- CsCl-type thallium(I) iodide (space group Pm-3m): HSE06 calculated least direct gap 2.71 eV; vs expt.: TlI (Cmcm): band gap = 2.8 eV
- yttrium gallium garnet (Y3Ga5O12), geometry optimized at the r²SCAN-D4 level: r2SCAN (remark: of the electrons alone, at long wavelengths) refractive index 1.96, birefringence 0.000; vs expt.: refractive index = 1.91 (garnet, at 1060 nm)
- Ni-Sn compound Ni3Sn4 (space group C2/m): PBEsol elastic constant C33 189 GPa, elastic constant C44 69.2 GPa, elastic constant C66 51.7 GPa
- ScSI (space group Pmmn): revPBE+D3 (remark: it relaxed far from the starting structure) lattice constant a 3.852 Å, lattice constant b 5.052 Å, lattice constant c 8.545 Å
- defect chalcopyrite HgIn2Te4: r²SCAN0 calculated least direct gap 2.17 eV; vs expt.: band gap = 0.86 eV
- kagome Fe3Sn2: LAK lattice constant a 5.455 Å, lattice constant c 20.884 Å; vs expt.: a = 5.344, c = 19.845 Å (rhombohedral)
- chalcopyrite ZGP (space group I-42d): rVV10 (remark: without LO-TO splitting) highest zone-center phonon frequency 368 cm-1; vs expt.: highest zone-centre phonon = 399 cm⁻¹ (optical phonon spectroscopy)
- cubic silicon nitride: r2SCAN lattice constant a 7.720 Å; vs expt.: a = 7.734 Å (γ (cubic spinel), synchrotron radiation)
- Cu2ZnSnS4 (space group I-4): LDA calculated band gap 0.14 eV
- CeRhAs (space group Pnma): r2SCAN spin moment of Ce 0.00 μB
- orthorhombic germanium monoselenide, cell and ions relaxed in r2SCAN+rVV10: HISS calculated least direct gap 1.55 eV; vs expt.: smallest direct gap = 1.15 eV (single crystal, room-temperature absorption)
- rhombohedral bismuth(III) telluride (space group R-3m): optB86b-vdW, Reuss's bound, as under hydrostatic pressure bulk modulus 27 GPa; vs expt.: bulk modulus = 37.4 GPa (at room temperature)
- EuF2 (space group Fm-3m): PBE0 bulk modulus 70 GPa; vs expt.: bulk modulus = 64.4 GPa (fluorite, single crystal, 300 K, adiabatic, from single-crystal constants, ultrasonic pulse)
- Na2SrGeS4 (space group R3c): PBE formation energy -1.19 eV/atom
- scheelite-type sodium periodate (space group I4_1/a): r²SCAN+D4 formation energy -0.73 eV/atom; vs expt.: formation enthalpy = -429.28 kJ/mol, or -0.74153 eV/atom (298 K)
- molybdenum diiodide (space group Cmce): r2SCAN spin moment of Mo 0.00 μB
- europium zinc phosphide EuZn2P2 (space group P-3m1): BEEF-vdW spin moment of Eu 6.80 μB
- Ca2ZnSi2O7 (space group P-421m): HSE06+D3 calculated least direct gap 6.34 eV
- Rh-Fe-Sn compound Rh2FeSn (space group I4/mmm): r²SCAN+rVV10 net magnetic moment 1.03 μB/atom; vs expt.: saturation moment per atom = 0.925 μB
- sodium ytterbium sulfide NaYbS2 (space group R-3m), r²SCAN-relaxed geometry: HSE06 calculated band gap 2.24 eV; vs expt.: band gap = 2.7 eV (optical absorption)
- Y-Pb compound Y5Pb3 (space group P6_3/mcm): RPBE net magnetic moment 0.00 μB/atom
- K3B6O10Cl (space group R3m): r²SCANh formation energy -2.58 eV/atom
- Gd(NO3)(OH)2 (space group P21): rVV10 formation energy -1.61 eV/atom
- ferrous bromide (space group P-3m1): B3LYP (remark: it relaxed far from the starting structure) formation energy -0.98 eV/atom; vs expt.: formation enthalpy = -250 kJ/mol (298 K)